First-principles data

We ran PBE on Ag2 Ba1 Se2 (I4/mmm) (under biaxial strain of -1% in the (001) plane) and found that its lattice constant a is 4.202 Å, its lattice constant c is 14.28 Å, its density is 6.732 g/cm³, its mean distance to the nearest neighbour is 2.922 Å, its shortest distance from Se to its first shell of neighbours is 2.793 Å and its longest distance from Se to its first shell of neighbours is 2.793 Å.
We ran r2SCAN on Se1 Te1 (Imma) and found that its density of states within about 0.4 eV of the Fermi level is 0.488 states/eV per atom.
When Eu1 O4 Sr1 V1 (I4mm) is calculated with PBEsol, the volume is 12.7 Å³ per atom.
When Pd2GeSi (P21/m) is calculated with r2SCAN, the energy of formation is -0.47 eV per atom.
We ran PBEsol on Sn2GeC7 (Imm2) and found that its density of states within about 0.2 eV of the Fermi level is 0.136 states/eV per atom.
When CuAl2-type AgIn2 (under biaxial strain of +3.6% in the (100) plane) is calculated with PBE, the calculated band gap is 0.00 eV. When unstrained AgIn2 (C16, I4/mcm) is measured, the band gap is 0 eV (a metal, no gap).
When Be6 Ca1 Cd1 S8 (P-42m) is calculated with MACE-MPA-0 (machine-learned potential), the elastic constant C44 is 17.62 GPa, the Poisson's ratio (Hill average) is 0.357, the longitudinal speed of sound in a polycrystal is 6.105 km/s, the transverse speed of sound in a polycrystal is 2.883 km/s and the elastic Debye temperature is 370.9 K.
When Al1 Ga1 S3 (Cc) (under biaxial strain of -0.75% in the (001) plane) is calculated with r2SCAN, the mean electron mass is 0.38 electron masses.
When Mg1 O2 Sn1 (P3m1) is calculated with LDA, the calculated smallest direct gap is 1.030 eV.
We ran PBE on ZrSi3C2Ge2 (Pm) and found that its density of states within about 0.2 eV of the Fermi level is 0.320 states/eV per atom.
When pre-perovskite PbTiO3 (I4/m) (+3% biaxial strain in the (001) plane, other dimensions held) is calculated with PBE, the energy relative to the unstrained cell is 6.584 meV/atom and the mean in-plane stress, positive in tension is 2.376 GPa.
When B4 Cr1 W1 (P-6m2) is calculated with PBE, the energy of formation is -0.37 eV per atom.
We ran SevenNet-0+D3(BJ) (machine-learned potential) on NaCl-type LiBr and found that its energy of formation is -1.77 eV per atom. Experimentally, it has a formation enthalpy of -350.2 kJ/mol (298 K).
When 2H-WS2 (under biaxial strain of +3% in the (0001) plane) is calculated with GFN1-xTB (tight binding), the volume is 17.9 Å³ per atom. When unstrained WS2 (P63/mmc) is measured, the volume is 17.68 Å³/atom (diffraction).
We ran LDA on In6AlP7 (I-4m2) and found that its hole mass (harmonic mean over directions) is 0.160 m_e.
When Co1 Ru1 Si4 (R-3m) (P = 3 GPa) is calculated with MACE-MPA-0 (machine-learned potential), the volume is 13.8 Å³ per atom.